Calculated properties

NaFe2BiO6 in R3
functional: PBEsol+DMFT
maximum long-time d-shell magnetic moment in the paramagnetic phase: 4.360 Bohr magnetons
maximum instantaneous local moment of a d shell: 4.432 Bohr magnetons

In2Ga4Te5Se, neutral Te vacancy (site 5 of 5) in a sheet, 36-atom cell
functional: DFT-r2SCAN
remark: doubtful
valence band maximum below the vacuum level: 5.35 eV

LaPd5Ag2 in I4/mmm
functional: DFT-HSE06
calculated E_gap: 0.00 eV

B2PAs in I-42d, no. 122, (110)-oriented surface, film 6.6 angstroms in thickness
functional: HISS
valence band maximum below the vacuum level: 6.39 eV

HfPd5In4 in P4/mmm, no. 123, (101)-oriented surface, film 9.7 angstroms in thickness
functional: DFT-HSE06
work function: 4.47 eV

Ni2InGa2, (10-10) surface slab, ≈11-Å-thick layer, indices in the ordered crystal's lattice basis
functional: DFT-HSE06
work function: 4.74 eV

calcium hexafluorotitanate (CaTiF6) in Fm-3m, no. 225, O incorporated on the F sublattice, sublattice concentration 1/24
functional: DFT-HSE06
remark: doubtful
calculated max. energy gap near E_F: 2.841 eV

disilicon tritelluride (Si2Te3) in P-31m, no. 162, ultrathin sheet, 2 layers thick
functional: DFT-HSE06
work function: 4.82 eV

Sc3Co8Sn in P3m1, Ru substituting for Co (site 1 of 4), 1 in 24
functional: r2SCAN+rVV10
density of states N(E) averaged over approximately E_F ± 0.4 eV: 0.852 states/eV per atom
spin polarization near the Fermi level: -55.38 %
total spin magnetic moment of the cell: 33.74 Bohr magnetons
max. atomic spin moment m_s: 1.849 Bohr magnetons

NbPdGe in Pnma, no. 62
functional: DFT-r2SCAN
density of states N(E) averaged over approximately E_F ± 0.4 eV: 0.543 states/eV per atom

Pd4Si in Fdd2, no. 43, Sn incorporated on the Si sublattice, sublattice concentration 1/6
functional: TM
remark: doubtful: it includes the strain energy of another functional's geometry
substitution energy: 0.21 eV

V2Pd3 in I4/mmm, no. 139, Pt incorporated on the Pd sublattice (next to 4 Pd and 8 V), sublattice concentration 1/15
functional: DFT-HSE06
remark: doubtful: it includes the strain energy of another functional's geometry
substitution energy: -0.95 eV

BeZn2SSe2 in Imm2, no. 44
functional: MACE-MPA-0 (machine-learned potential)
bulk elastic modulus: 66 GPa

Ba2CdTe3 in Pnma, no. 62, neutral Te vacancy (site 3 of 3), 48-atom supercell, referenced to the pure elements
functional: DFT-r2SCAN
ΔE_f: 2.50 eV

Mg6ZnAl in C2/m, no. 12, neutral Mg vacancy (next to 2 Al, 8 Mg and 2 Zn), cell size N_atoms = 32
functional: SCAN
density of states N(E) averaged over approximately E_F ± 0.4 eV: 0.386 states/eV per atom

wolframite indium niobate, (010)-oriented surface, film 17.4 angstroms in thickness
functional: DFT-r2SCAN
EA: 3.53 eV

ScZrRuGa in P4mm, no. 99
functional: OFR2
density of states N(E) averaged over approximately E_F ± 0.2 eV: 0.329 states/eV per atom
average Fermi velocity: 3.318 10⁵ m/s

Nb14FePt in P4/mmm, neutral Nb vacancy (site 2 of 5), 32-atom cell
functional: r2SCAN+rVV10
density of states N(E) averaged over approximately E_F ± 0.4 eV: 0.888 states/eV per atom
spin polarization near the Fermi level: -1.36 %
total spin magnetic moment of the cell: 3.542 Bohr magnetons
max. atomic spin moment m_s: 2.554 Bohr magnetons

CsMnInCl6 in P312, no. 149, (11-20)-oriented surface, film 13.1 angstroms in thickness
functional: DFT-HSE06
net magnetic moment μ: 0.56 Bohr magnetons per atom

LiFeSn2O6 in C2/c, no. 15
functional: r2SCAN+rVV10
remark: not the ground state; doubtful: it includes the strain energy of another functional's geometry
E_form: -1.80 eV atom⁻¹

CaPbSn2Te3S in C2/m, no. 12
functional: DFT-r2SCAN
mass per unit volume: 5.922 g/cm³
average nearest-neighbour interatomic distance: 3.133 Å
unit-cell edge length a: 15.47 Å
length of lattice vector b: 8.927 Å
c-axis lattice parameter: 8.943 Å
cell angle beta (conventional cell): 125.3 degrees

Mn2VS4 in C2/m, (001) surface, 15.6 Å film
functional: DFT-PBEsol
net magnetic moment μ: 0.76 Bohr magnetons per atom

Nb3WC4 in R-3m, no. 166, (11-20)-oriented surface, film 6.3 angstroms in thickness
functional: DFT-HSE06
remark: doubtful: it includes the strain energy of another functional's geometry
surface energy σ: 3.07 J m-2

Heusler NbCo2Al in Fm-3m, no. 225
functional: DFT (LDA)
density of states N(E) averaged over approximately E_F ± 0.2 eV: 0.733 states/eV per atom
average Fermi velocity: 2.285 10⁵ m/s
spin polarization near the Fermi level: 3.80 %
max. atomic spin moment m_s: 0.847 Bohr magnetons
lab value: ordered moment = 0.67 μB (for Co)